Calculated properties

Within r2SCAN+D3(BJ)-ATM, inverse spinel MgIn2O4 (Imma) is found to have a calculated smallest direct gap of 2.045 eV.
Within HSE06, RbLi2AsBr6 (R-3) (on the lattice of RbLi2SbBr6) is found to have a calculated smallest direct gap of 3.948 eV.
Within HSE06, TiSnO4 (Cmmm) (on the lattice of HfSnO4) is found to have a calculated smallest direct gap of 2.971 eV.
MgTe (F-43m) (+2.25% shear strain between [001] and [110]) was studied in r2SCAN50, where its calculated smallest direct gap equals 5.446 eV. Experimentally, unstrained MgTe (F-43m) has a band gap of 3.5 eV (quoted in the Experimental column of Table 1).
Within HSE06, AuInSe2 (R-3m) is found to have a calculated smallest direct gap of 1.084 eV.
KNCO (R3m) was studied in WC, where its calculated smallest direct gap equals 4.864 eV.
Within DD-PBE0, NbSe2Br2 (P-1) is found to have a calculated smallest direct gap of 2.089 eV.
Within MVS, CdGePSb (I2_12_12_1) is found to have a calculated smallest direct gap of 0.885 eV.
Rb2BiSbO4 (C2) (+3% uniaxial strain along [100]) was studied in RS-DDH+SOC, where its calculated smallest direct gap equals 3.806 eV.
ZnN6 (P2_1/c) (-0.75% uniaxial strain along [010]) was studied in rVV10, where its calculated smallest direct gap equals 3.654 eV.
NaY2AgSe4 (P2/m) (-3% uniaxial strain along [010]) was studied in WC, where its calculated smallest direct gap equals 1.638 eV.
In3Ga5P2As6 (R3m) (-0.8% biaxial strain in the (0001) plane) was studied in r²SCAN, where its calculated smallest direct gap equals 0.318 eV.
Within HSE06, WOCl4 (I4) is found to have a calculated smallest direct gap of 2.638 eV.
Within r²SCAN, NaTlFe2O4 (C2) (remark: doubtful: it relaxed to a cell whose proportions differ from the given one's by over 8%) is found to have a calculated smallest direct gap of 1.863 eV.
Within B3LYP, Li2RhO2F (P-3m1) is found to have a calculated smallest direct gap of 3.965 eV.
BaBi2Al2O7 (R32) (+1.5% biaxial strain in the (0001) plane) was studied in DD-PBE0, where its calculated smallest direct gap equals 5.922 eV.
BeZnSeTe (Pmm2) was studied in LDA, where its calculated smallest direct gap equals 1.399 eV.
CuPN2 (I-42d) (+1.6% uniaxial strain along [001]) was studied in DSH, where its calculated smallest direct gap equals 4.531 eV.
CdGeN2 (I-4m2) was studied in HISS, where its calculated smallest direct gap equals 2.546 eV, its elastic constant C11 equals 78.78 GPa, its elastic constant C12 equals 16.97 GPa, its elastic constant C13 equals 65.79 GPa, its elastic constant C33 equals 205.9 GPa and its elastic constant C44 equals -24.80 GPa.
B7AlN8 (P3m1) was studied in HSE06, where its calculated smallest direct gap equals 6.095 eV.
Sc3GaN4 (Pmmm) was studied in HSE06, where its calculated smallest direct gap equals 1.576 eV.
Within DD-PBE0, SrPbCl2I2 (P-1) is found to have a calculated smallest direct gap of 4.613 eV.
Within PBEsol, cubic AlSb (-1.5% biaxial strain in the (110) plane) is found to have a calculated smallest direct gap of 1.484 eV. As measured, unstrained AlSb (zincblende, F-43m) has a smallest direct gap of 2.3 eV (295 K, critical point E0, electroreflectance).
SnWS4 (R3m) was studied in r2SCAN+rVV10 (remark: doubtful: the gap is so narrow that the bands may be crossed or inverted), where its calculated smallest direct gap equals 1.276 eV.
Within B1WC, CdS (P3121) is found to have a calculated smallest direct gap of 2.026 eV. When CdS (wurtzite, P63mc) is measured, the band gap is 2.41 eV (direct).
wurtzite GaN (P63mc) (-1.2% uniaxial strain along [11-20]) was studied in HSE06, where its calculated smallest direct gap equals 3.225 eV, its energy relative to the unstrained cell equals 1.554 meV/atom and its uniaxial stress, positive in tension equals -3.807 GPa. As measured, unstrained GaN (wurtzite, P63mc) has a band gap of 3.4 eV (at Γ).
ZrSn2S3Se3 (P3m1) was studied in optB88-vdW, where its calculated smallest direct gap equals 1.039 eV.
Within HSE06+D3(BJ), SnPt2S4Se2 (P3m1) (+3% uniaxial strain along [1-100]) is found to have a calculated smallest direct gap of 1.377 eV, an energy relative to the unstrained cell of 8.613 meV/atom and a uniaxial stress, positive in tension of 4.822 GPa.
SnPb6S3Te4 (Cm) was studied in HSE06, where its calculated smallest direct gap equals 0.786 eV.
MgCd2S3 (I-4m2) (+1.5% uniaxial strain along [001]) was studied in r²SCAN, where its calculated smallest direct gap equals 2.174 eV.
CaCu2SiS4 (I-42m) was studied in optB88-vdW, where its calculated smallest direct gap equals 2.012 eV.
CaMg5P4 (P-3m1) was studied in WC, where its calculated smallest direct gap equals 2.023 eV.